Calculated properties

HSE06 gives a (001)-oriented tetragonal YNi4Sn6 surface (I-42m) (4.6 Å film) a theoretical bandgap of 0.00 eV. r2SCAN predicts that cubic Ti3Sb (Pm-3m) has a theoretical bandgap of 0.00 eV. As measured, Ti3Sb (Pm-3n) has a band gap of 0 eV (a metal, no gap). PBEsol predicts that the (001) surface of Ba2TaN3 (C2/c) (19.7 Å film) has a theoretical bandgap of 1.79 eV. HSE06 predicts that monoclinic Pt6Ni2Al (C2/m) has a theoretical bandgap of 0.00 eV.